PBE predicts that AlMnO<sub>3</sub> [P-1] has an atomic volume of 9.7 Å³ per atom. PBE+D3(BJ) predicts that NbPtSe4 [P2/m] (at 1 GPa) has an atomic volume of 20.9 Å³ per atom. SevenNet-0 (machine-learned potential) gives Ge<sub>2</sub>MgO<sub>5</sub> [P-1] an atomic volume of 10.5 Å³ per atom. Measurements on Cl6Cs2Ti (Fm-3m) find a volume of 29.64 Å³/atom (diffraction). r2SCAN predicts that vacancy-ordered double perovskite Cl<sub>6</sub>Cs<sub>2</sub>Ti has an atomic volume of 30.7 Å³ per atom. PBEsol predicts that Ni3Al5 [P4/mmm] (+1% biaxial strain in the (001) plane) has an atomic volume of 12.8 Å³ per atom. PBEsol gives HgSe<sub>2</sub>Zn [P3m1] an atomic volume of 25.6 Å³ per atom. revPBE predicts that GeSnTe<sub>2</sub> [Cm] has an atomic volume of 32.7 Å³ per atom. Experiment gives unstrained OZn (P63mc) a volume of 11.90 Å³/atom (293 K, diffraction). r2SCAN+D3(BJ)-ATM predicts that wurtzite OZn (-1.6% uniaxial strain along [1-100]) has an atomic volume of 11.7 Å³ per atom. Experiment gives OSn (P4/nmm) a volume of 17.46 Å³/atom (diffraction). r2SCAN+rVV10 gives OSn [Cmce] an atomic volume of 17.4 Å³ per atom. PET-OMat-S (machine-learned potential) predicts that Ag<sub>3</sub>Au<sub>3</sub>Sn<sub>2</sub> [R3m] has an atomic volume of 19.8 Å³ per atom. PBEsol predicts that Al<sub>2</sub>GeO<sub>6</sub>Sn [R3] (-1.2% biaxial strain in the (0001) plane) has an atomic volume of 10.1 Å³ per atom. PBEsol predicts that L12 FePd<sub>3</sub> [Pm-3m] (+0.8% biaxial strain in the (110) plane) has an atomic volume of 14.1 Å³ per atom.